Q: What does OFR2 give for delafossite AgAlO2 (R-3m, rhombohedral) (biaxial ε∥ = +1.6%, (0001) plane)?
A: The volume is 11.3 Å³/atom.
Experimentally, unstrained AgAlO2 (P63/mmc) has a volume of 11.09 Å³/atom (diffraction).

Task: estimate the DFT (PBEsol) result for calcite-type GaBO3 (R-3c, rhombohedral) (uniaxial [0001] strain of -1.6%).
Answer: volume 8.5 Å³/atom
As measured, unstrained GaBO3 (R-3c) has a volume of 8.53 Å³/atom (100 K, diffraction).

Task: estimate the DFT (PBEsol) result for orthorhombic Ca2CdS3 (Immm, orthorhombic).
Answer: volume 22.8 Å³/atom

Task: estimate the r2SCAN meta-GGA result for rhombohedral ZnSnAs2 (R3m, rhombohedral).
Answer: volume 25.3 Å³/atom
As measured, ZnSnAs2 (I-42d) has a volume of 25.04 Å³/atom (diffraction).